Computed values

Compound	Symmetry	Functional	Atomic volume [Å³ per atom]	lab value
orthorhombic C5 Si4 Ti1	No. 44	MACE-MPA-0 (machine-learned potential)	11	-
hexagonal Cd1 Se1	No. 194	r²SCAN	23	Cd1 Se1 (P63mc): volume 28.05 Å³/atom (diffraction)